Li4NbO4 (lithium niobium oxide) (I4/m, No. 87) (at 16 gigapascals) was studied in r2SCAN+rVV10, where its density of states within about 0.2 eV of the Fermi energy equals 0.025 states/eV per atom. When unstrained BiFeO3 (perovskite, R3c) is measured, the ordered moment is 3.7 μB (for Fe, neutron diffraction). bismuth iron oxide (P4mm, No. 99) (+1.5% isotropic strain within the (001) plane) was studied in rev-vdW-DF2, where its maximum atom-resolved spin moment equals 3.671 μB, its energy difference ΔE with respect to the unstrained lattice equals 3.399 meV per atom and its average in-plane stress (tensile positive) equals 2.824 GPa. Within DFT-PBEsol, Pb4SnTe5 (lead tin telluride) (C2/m, No. 12) (+1% isotropic strain within the (100) plane) is found to have a conduction-band effective mass of 0.12 mₑ. elpasolite-type Cs2AgInF6 (+1.5% [001] uniaxial strain) was studied in DFT-PBEsol, where its conduction-band effective mass equals 0.42 mₑ. ScBN2 (P3m1, No. 156) (with the lattice vectors of AlBN2) was studied in DFT (r2SCAN), where its hole eff. mass (directional harmonic avg.) equals 1.015 mₑ. Within MACE-MPA-0 (machine-learned potential), ScAlN2 (scandium aluminum nitride) (P4/mmm, No. 123) is found to have a mean atomic volume of 10 Å³/atom. WSiC2 (P3m1) (-3% biaxial strain in the (0001) plane, other dimensions held) was studied in SevenNet-0 (machine-learned potential), where its energy difference ΔE with respect to the unstrained lattice equals 33.74 meV per atom and its average in-plane stress (tensile positive) equals -17.32 GPa. Within DFT-PBE, Au2HgSiTe4 (I-42m, No. 121) (remark: doubtful: it includes the strain energy of another functional's geometry) is found to have a ΔEf of -0.1 eV per atom. Within DFT-PBEsol, Si2HfMo2N5 (R3m) (on the lattice of Si2VMo2N5) is found to have a density of states within about 0.2 eV of the Fermi energy of 0.306 states/eV per atom. Experimentally, unstrained BiTeBr (P3m1) has an optical gap of 0.55 eV (E parallel to c). Within DFT (LDA), bismuth tellurium bromide (P6_3mc, No. 186) (with the lattice vectors of BiTeCl) is found to have a calculated energy gap of 0.9 eV. Within DFT-PBEsol, Sn3Ge4Se4Te3 (R3m, No. 160) (+2.4% isotropic strain within the (0001) plane) is found to have a mean atomic volume of 26 Å³/atom. Experimentally, AlN (P63mc) has a volume of 10.43 Å³/atom (diffraction). Within DFT-PBEsol, aluminium nitride (P6_3/mmc, No. 194) is found to have a mean atomic volume of 8 Å³/atom. Ni2Sn2O7 (nickel tin oxide) (Fd-3m, No. 227) was studied in DFT (r2SCAN), where its calculated band gap on the k-point mesh, which may exceed the true gap (0 if below 0.1 eV) equals 0.00 eV. intermetallic AgCu3Ni2Sn2 (Pm, No. 6) was studied in DFT (r2SCAN), where its density of states within about 0.2 eV of the Fermi energy equals 0.410 states/eV per atom. Within DFT-PBEsol, V6SiAs (Pm-3, No. 200) (-1% [001] uniaxial strain) is found to have a density of states within about 0.2 eV of the Fermi energy of 1.060 states/eV per atom. Within optB88-vdW, intermetallic RuCoSnAl (P4mm, No. 99) is found to have a density of states within about 0.2 eV of the Fermi energy of 0.409 states/eV per atom, an average vF of 3.845 10⁵ m/s, a spin polarisation in the vicinity of the Fermi level of -1.11 % and a maximum atom-resolved spin moment of 0.406 μB. intermetallic Co2InCu (Cm, No. 8) was studied in DFT (r2SCAN), where its calculated energy gap equals 0.0 eV. TiNbSi4 (Amm2) was studied in MS2, where its density of states within about 0.2 eV of the Fermi energy equals 0.399 states/eV per atom. YNi2B2C (I4/mmm) (-1.5% biaxial strain in the (110) plane) was studied in DFT-PBEsol, where its mean atomic volume equals 10 Å³/atom. Within DFT-PBE, Mn3Ni (Pm-3m) (remark: doubtful) is found to have a density of states within about 0.2 eV of the Fermi energy of 1.331 states/eV per atom and an average vF of 2.740 10⁵ m/s. Cu2ZnSnO4 (P4mm) (at 3 GPa) was studied in r2SCAN+D3(BJ), where its cell parameter a equals 3.798 Å, its c-axis length equals 6.997 Å, its calculated density equals 6.174 g/cc, its average distance from each atom to its closest neighbor equals 1.973 Å, its shortest Zn–X distance (X in the first shell) equals 1.988 Å and its longest Zn–neighbour distance in the first coordination sphere equals 1.988 Å. Li6NI3 (I4/m, No. 87) was studied in DFT-PBE, where its mean atomic volume equals 22 Å³/atom. Within DFT-PBEsol, an isolated sheet of Sn3PbO4 (tin lead oxide) (in-plane uniaxial ε = +0.8%, ⊥ shortest lattice translation) is found to have an average distance from each atom to its closest neighbor of 2.225 Å, a geometric thickness (center to center of the outermost atoms) of 2.429 Å, a shortest Pb–X distance (X in the first shell) of 2.330 Å, a longest Pb–neighbour distance in the first coordination sphere of 2.330 Å and an in-plane lateral strain of -0.002 %. MgPtO2 (magnesium platinum oxide) (R-3m, No. 166) was studied in DFT-PBE, where its mean atomic volume equals 12 Å³/atom. Sr2ZrHfO6 (P4/mmm) was studied in DFT-PBEsol, where its mean atomic volume equals 14 Å³/atom. Within DFT-PBE, NbO2 (I41/amd) (at 9 GPa) is found to have a density of states within about 0.2 eV of the Fermi energy of 0.234 states/eV per atom. Experiment gives TiO2 (P42/mnm) a = 4.584, c = 2.953 Å (rutile) and a density of 4.25 g/cm³ (rutile, from X-ray cell). Within DFT-PBE, rutile titanium(IV) oxide (P4_2/mnm, No. 136) is found to have a cell parameter a of 4.647 Å, a c-axis length of 2.968 Å, a calculated density of 4.139 g/cc, an average distance from each atom to its closest neighbor of 1.960 Å, a shortest Ti–X distance (X in the first shell) of 1.960 Å and a longest Ti–neighbour distance in the first coordination sphere of 2.004 Å. As measured, Al0.5In0.5P (alloy, F-43m) has a smallest direct gap of 2.61 eV (film, 6e+17 carriers per cm³, p-type cladding layer in laser structure, photoreflectance). InAlP2 (indium aluminum phosphide) (P3m1, No. 156) (+1% isotropic strain within the (11-20) plane) was studied in PBE0@PBE, where its calculated smallest direct gap equals 2.874 eV. Within DFT-PBE, CrFeO3 (chromium iron oxide) (R-3, No. 148) (+1.2% [0001] uniaxial strain) is found to have a mean atomic volume of 10 Å³/atom. GeSnO4 (Cmmm, No. 65) was studied in rigid-ion Morse (force field), where its mean atomic volume equals 11 Å³/atom. Experiment gives unstrained PbS (rocksalt, Fm-3m) a smallest direct gap of 0.41 eV (300 K). galena (lead monosulfide) (+1.6% [001] uniaxial strain) was studied in GW (G0W0@PBEsol), where its calculated smallest direct gap equals 0.790 eV. Within DFT-PBE, intermetallic Al3Ag (Pm-3m, No. 221) is found to have a stiffness matrix element C44 of 12.32 GPa, a ν_VRH of 0.383, a longitudinal sound speed in the polycrystalline material of 4.847 km/s, a polycrystalline shear wave velocity of 2.112 km/s and a θD from the mean sound velocity of 276.6 K.